compound & symmetry & theory & remark & ΔH$_{f}$ [eV per atom] & lab value \\
\hline
CaSc2ZrO6 & P4/mmm & SevenNet-0+D3(BJ) (machine-learned potential) & - & -2.92 & - \\
tetragonal Co1 Sn2 & I4/mcm & SevenNet-0 (machine-learned potential) & - & -0.10 & - \\
monoclinic Au1 Cu1 Si4 Sn4 & C2 & MACE-MPA-0 (machine-learned potential) & - & 0.15 & - \\
cubic potassium chloride & F-43m & PET-OMAD-S (machine-learned potential) & - & -1.87 & KCl (sylvite, Fm-3m): formation enthalpy -435.9 kJ/mol (298 K) \\
trigonal Al1 As1 Ga2 N2 & P3m1 & PBE & - & -0.26 & - \\
rhombohedral Al2 N1 P1 & R3m & TPSS & - & -0.71 & - \\
Ca2Ni7P4 & Pmn21 & PBE & - & -0.76 & - \\
rhombohedral K1 O3 Rb1 Sn2 & R-3m & LDA & - & -1.69 & - \\
hexagonal ordered AlSe$_{0.5}$S$_{0.5}$ & P-6m2 & r2SCAN & doubtful: it includes the strain energy of another functional's geometry & -0.92 & - \\
monoclinic N2 Sc1 Y1 & C2/m & LAK & doubtful: it includes the strain energy of another functional's geometry & -1.90 & - \\
zinc-blende cadmium sulfide & - & PET-OMAD-S (machine-learned potential) & - & -0.63 & formation enthalpy -147.6 kJ/mol (powder, 298 K, oxide melt drop solution calorimetry) \\
rhombohedral Al1 C1 Ta1 W1 & R3m & r2SCAN & doubtful: it includes the strain energy of another functional's geometry & -0.19 & - \\